Simulation summary

CuAu-ordered InGaP2 (P-4m2, No. 115) by HSE06@PBE => computed direct gap E_g,dir 1.768 eV; vs experimental value: InGaP2 (alloy, F-43m): band gap 1.9 eV (295 K)
stishovite (SiO2) (P42/mnm), -3.6% uniaxial strain along [110] by PBEsol => avg. transverse strain ε_T 0.430 %
SnCu (P63/mmc), on the lattice of AlCu by PBE+SOC => N(E) within ~0.2 eV of E_F 0.430 states/eV per atom, average band velocity magnitude at E_F 8.871 10⁵ m/s
GaAlN2 (P3m1, No. 156) by PBEsol => direction-averaged hole mass m_h (harmonic mean) 0.672 m₀, Voigt–Reuss–Hill shear modulus 112.1 GPa, VRH-averaged elastic modulus E 282.4 GPa, elastic stiffness c11 361.7 GPa, elastic stiffness c12 133.1 GPa